Simulation summary

We ran DFT (r2SCAN) on aluminum substituting for silicon (next to 2 Si, 3 Ti and 4 Zr) in ordered Zr0.5Ti0.5Si in P2_1/m (x_Al = 12.5%) and found that its density of states within about 0.4 eV of the Fermi level is 0.388 states/eV per atom.
When BaHfN2(11-20) surface in R3m (film thickness 7.3 Å) is calculated with DFT (PBEsol), the ionization energy is 3.00 eV.
When AuAlAsBr in Cc is calculated with DFT (PBEsol), the shortest distance between two atoms is 2.434 Å.
We ran r2SCAN+rVV10 on a two-dimensional (2D) nanosheet of BiSbTe3 in R3m (1L) and found that its theoretical band gap is 1.07 eV.
When NaNCO in R3m is calculated with HSE06@PBE, the theoretical smallest direct gap is 6.133 eV.
We ran DFT (PBE) on MgZn2O3 in R3 and found that its theoretical widest gap near the Fermi level is 1.685 eV and its theoretical gap between filled and empty levels is 1.685 eV. When MgZn2O3 (alloy, P63mc) is measured, the band gap is 3.99 eV (film, optical transmission).
When the (100) surface of Ga5P2As2Sb in Imm2 (6.0 Å film) is calculated with DFT (PBE), the work function is 4.67 eV.
When Cd2NF(11-20) surface in R-3m (film thickness 5.2 Å) is calculated with DFT (PBEsol), the density of states within about 0.2 eV of the Fermi level is 0.468 states/eV per atom.
We ran r2SCAN+rVV10 on Sc2O3 in R-3c and found that its elastic constant C44 is 93.75 GPa, its Poisson's ratio (Hill average) is 0.299, its longitudinal speed of sound in a polycrystal is 8.894 km/s, its transverse speed of sound in a polycrystal is 4.765 km/s and its elastic Debye temperature is 700.0 K. In the lab, Sc2O3 (Ia-3) shows a Poisson's ratio of 0.288 (polycrystal, 99.8% dense, ultrasonic pulse-echo), a longitudinal speed of sound of 8.803 km/s (polycrystal, 99.8% dense, ultrasonic pulse-echo) and a transverse speed of sound of 4.801 km/s (polycrystal, 99.8% dense, ultrasonic pulse-echo).
When a two-dimensional (2D) nanosheet of TaSnTe4 in P2/m (2-layer) is calculated with DFT (PBEsol) (remark: doubtful: the k-mesh, or the interpolation on it, may be too coarse), the density of states within about 0.2 eV of the Fermi level is 0.311 states/eV per atom.
We ran DFT (PBEsol) on a (001) thin film of FeCo3 (thickness ≈ 8 Å, indexed as {111} in the underlying cubic cell, Cu substituted for the outermost Fe) and found that its density of states within about 0.2 eV of the Fermi level is 1.129 states/eV per atom, its spin polarisation near the Fermi level is -70.42 % and its largest spin moment on one atom is 1.668 μB.
When rock salt ScC(001) surface in Fm-3m (film thickness 13.9 Å) is calculated with rVV10, the surface energy is 1.55 J/m2.
When hexagonal Fe2P is calculated with DFT (PBEsol), the lattice constant a is 5.715 Å and the lattice constant c is 3.404 Å. In the lab, it shows a = 5.865, c = 3.456 Å (Fe2P type).
When SiO2(010) surface in Cc (film thickness 8.7 Å) is calculated with HSE06@PBE, the theoretical smallest direct gap is 3.729 eV. In experiments on bulk SiO2 (P42/mnm), the optical gap is 8.75 eV (single crystal, 290 K, optical absorption threshold).
When VSe2 in P-3m1 is calculated with rev-vdW-DF2 (remark: not the ground state), the density of states within about 0.2 eV of the Fermi level is 0.757 states/eV per atom, the mean Fermi velocity is 3.118 10⁵ m/s, the spin polarisation near the Fermi level is 0.70 % and the largest spin moment on one atom is 0.263 μB.
When the (100) surface of VCoB2 in I-4m2 (5.9 Å film) is calculated with DFT (r2SCAN), the density of states within about 0.2 eV of the Fermi level is 0.661 states/eV per atom.
We ran DFT (r2SCAN) on Cd5S2Se2Te in I-4m2 and found that its energy of formation is -0.72 eV/atom.
When GeSiN2O(001) surface in P2_1 (film thickness 14.4 Å) is calculated with r2SCAN+D3(BJ)-ATM, the electron affinity is 3.44 eV.
We ran HSE03 on the (11-20) surface of NaCrS2 in P-3m1 (7.0 Å film) and found that its net moment is 0.75 μB/atom.
When ordered TaW1.5Mo0.5(010) surface in Cmm2 (film thickness 6.8 Å) is calculated with optB88-vdW, the work function is 5.04 eV.
We ran DFT (PBE) on the (010) surface of MoGe2 in Pnma (5.2 Å film) and found that its mean distance to the nearest neighbour is 2.531 Å, its distance between the film's outermost nuclei is 3.973 Å and its shortest distance between two atoms is 2.447 Å.
We ran DFT (PBEsol) on bismuth substituting for silver in Cr2AgTe4 in I4_1/amd (1-in-4 replacement) (remark: doubtful) and found that its density of states within about 0.4 eV of the Fermi level is 0.294 states/eV per atom and its spin polarisation near the Fermi level is 46.91 %.
When Cd5S2SeTe2 in R3m is calculated with Stillinger-Weber (force field), the elastic constant C44 is 25.65 GPa, the Poisson's ratio (Hill average) is 0.271, the longitudinal speed of sound in a polycrystal is 3.919 km/s, the transverse speed of sound in a polycrystal is 2.196 km/s and the elastic Debye temperature is 237.3 K.
When Al2PBi in R3m is calculated with DFT-LDA, the volume is 25.0 Å³/atom.